First-principles data

[GW (G0W0 from PBEsol)] B2 CuPd: density of states within about 0.2 eV of the Fermi level = 1.126 states/eV per atom, mean Fermi velocity = 2.755 10⁵ m/s
[HSE] MoSi₂ (P4/mmm), on the lattice of FeSi2: density of states within about 0.2 eV of the Fermi level = 0.355 states/eV per atom, mean Fermi velocity = 6.065 10⁵ m/s
[TPSS] MnCaO₂ (P4/mmm) (remark: not the ground state): density of states within about 0.2 eV of the Fermi level = 0.296 states/eV per atom, mean Fermi velocity = 3.046 10⁵ m/s, spin polarisation near the Fermi level = -35.08 %, largest spin moment on one atom = 3.190 μB
[MVS] Ag₂Pd₃ (P4/mmm), +1% biaxial strain in the (001) plane: density of states within about 0.2 eV of the Fermi level = 0.787 states/eV per atom
[MS-PBEl] CaYCu4 (F-43m): density of states within about 0.2 eV of the Fermi level = 0.554 states/eV per atom
[LDA] WTiAs (P6̄2m): density of states within about 0.2 eV of the Fermi level = 0.415 states/eV per atom
[rev-vdW-DF2] Ni5AlSe2 (I4/mmm): density of states within about 0.2 eV of the Fermi level = 0.569 states/eV per atom
[SG4] NbCu2 (I4/mmm), on the lattice of MoCu2: density of states within about 0.2 eV of the Fermi level = 0.604 states/eV per atom, mean Fermi velocity = 6.156 10⁵ m/s, shear modulus (Hill average) = 71.87 GPa, Young's modulus (Hill average) = 194.6 GPa, elastic constant C11 = 345.9 GPa, elastic constant C12 = 148.1 GPa
[GGA-PBEsol] SnPdPtMn (F4̄3m), at 4 GPa: density of states within about 0.2 eV of the Fermi level = 0.472 states/eV per atom, mean Fermi velocity = 6.308 10⁵ m/s, spin polarisation near the Fermi level = -20.30 %, largest spin moment on one atom = 3.670 μB
[r²SCAN] NiPtCo₆ (C2/m), +2.4% uniaxial strain along [100]: density of states within about 0.2 eV of the Fermi level = 0.808 states/eV per atom, spin polarisation near the Fermi level = -67.05 %, largest spin moment on one atom = 2.013 μB
[GGA-PBEsol] CoNi2Pd (P4/mmm), +2% biaxial strain in the (001) plane: density of states within about 0.2 eV of the Fermi level = 1.180 states/eV per atom, mean Fermi velocity = 2.885 10⁵ m/s, spin polarisation near the Fermi level = -67.60 %, largest spin moment on one atom = 1.789 μB, magnetocrystalline anisotropy (positive for an easy axis) = -0.040 meV/atom, magnetocrystalline anisotropy per volume (positive for an easy axis) = -0.552 MJ/m³
[LDA] W₂TaS₆ (Cm), +0.8% uniaxial strain along [010]: density of states within about 0.2 eV of the Fermi level = 0.300 states/eV per atom
[GGA-PBEsol] CrV2MoO6 (R3), -2.4% biaxial strain in the (0001) plane, other dimensions held: density of states within about 0.2 eV of the Fermi level = 0.523 states/eV per atom, spin polarisation near the Fermi level = -7.20 %, largest spin moment on one atom = 1.816 μB, mean in-plane stress, positive in tension = -12.52 GPa
[GGA-PBEsol] gamma′-Ni3Al (Pm-3m), -1.6% uniaxial strain along [111]: density of states within about 0.2 eV of the Fermi level = 0.899 states/eV per atom, mean Fermi velocity = 2.378 10⁵ m/s, spin polarisation near the Fermi level = -35.98 %, largest spin moment on one atom = 0.249 μB, energy relative to the unstrained cell = 3.180 meV/atom, uniaxial stress, positive in tension = -5.857 GPa; vs experiment: unstrained Ni3Al (cubic Cu3Au type (L1_2), Pm-3m): ordered moment = 0.075 μB (for Ni, magnetisation)
[r²SCAN] BiPtSe (Pmn2₁), +2.25% shear strain between [001] and [100]: density of states within about 0.2 eV of the Fermi level = 0.525 states/eV per atom, energy relative to the unstrained cell = 0.980 meV/atom, shear stress = 0.584 GPa
[OFR2] ZnCd₂S₂Se (I4mm): density of states within about 0.2 eV of the Fermi level = 0.128 states/eV per atom